First-principles data

CsCl-type caesium iodide [Pm$\bar{3}$m]; r2SCAN meta-GGA (remark: doubtful: it includes the strain energy of another functional's geometry); formation energy -1.91 eV per atom; vs measured: formation enthalpy -337 kJ/mol, or -1.75 eV/atom (298 K)
YSc2N3 [P4/mmm]; GGA-PBE (remark: doubtful: it includes the strain energy of another functional's geometry); formation energy -1.78 eV per atom
ZrV$_{2}$Si$_{6}$ [C222]; r2SCAN meta-GGA; formation energy -0.40 eV per atom
Sb$_{2}$SeSI$_{2}$ [Pmc2$_{1}$]; PBE+D3; formation energy -0.47 eV per atom
Sn$_{3}$Si$_{5}$ [P$\bar{4}$3m]; GGA-PBE; formation energy 0.15 eV per atom
thenardite (Na2SO4) [Fddd]; PBEsol+D3(BJ) (remark: doubtful: it includes the strain energy of another functional's geometry); formation energy -1.98 eV per atom; vs measured: formation enthalpy -1384.5 kJ/mol (298 K)
InGa$_{5}$Te$_{5}$Se [Cm]; MACE-MPA-0+D3(BJ) (machine-learned potential); formation energy -0.34 eV per atom
WMoSe4, sheet; GGA-PBEsol; formation energy -0.53 eV per atom
Cs$_{2}$KRbS$_{6}$ [Cm]; GGA-PBEsol; formation energy -0.86 eV per atom
CsCrAsPTe$_{7}$ [P1]; PW91 (remark: doubtful: it includes the strain energy of another functional's geometry); formation energy -0.15 eV per atom
Ga$_{2}$AsBi [P3m1]; GGA-PBE; formation energy -0.10 eV per atom
InBi (indium monobismuthide) [P4/nmm]; DFT-LDA (remark: doubtful: it includes the strain energy of another functional's geometry); formation energy 0.03 eV per atom
Ga$_{2}$Sc$_{2}$P$_{3}$N [I4/mmm]; GGA-PBE; formation energy -0.66 eV per atom
TiBe [Imma]; GGA-PBE; formation energy -0.07 eV per atom
cubic caesium silver antimony chloride; DFT-LDA; formation energy -1.50 eV per atom
Sc$_{3}$Al$_{2}$N$_{5}$ [Immm]; DFT-LDA (remark: doubtful: it includes the strain energy of another functional's geometry); formation energy -1.98 eV per atom
MgZnCd$_{8}$Se$_{10}$ [Pm]; GGA-PBE; formation energy -0.68 eV per atom
Sb$_{4}$SeTe$_{5}$ [C2/m], isolated sheet, 1 layer thick; r2SCAN+D3(BJ); formation energy -0.10 eV per atom
Mg$_{3}$CdO$_{4}$ [Pm$\bar{3}$m]; SevenNet-l3i5 (machine-learned potential); formation energy -2.15 eV per atom
IrCo$_{2}$Ni$_{2}$Al$_{5}$ [R3m]; GGA-PBEsol; formation energy -0.68 eV per atom
GeSb$_{2}$SeTe$_{3}$ [R3m]; rev-vdW-DF2; formation energy -0.16 eV per atom
Sn2SSe3 [Pc]; optB88-vdW (remark: doubtful: it includes the strain energy of another functional's geometry); formation energy -0.38 eV per atom
Si2N2O [Cmc21]; GGA-PBEsol; formation energy -1.77 eV per atom; vs measured: formation enthalpy -888 kJ/mol (powder, 298.15 K, Knudsen-cell mass spectrometry)
SrHfO$_{3}$ (strontium hafnium oxide) [Pnma]; GGA-PBE (remark: doubtful: it includes the strain energy of another functional's geometry); formation energy -3.43 eV per atom; vs measured: formation enthalpy -426.26 kcal/mol (298 K)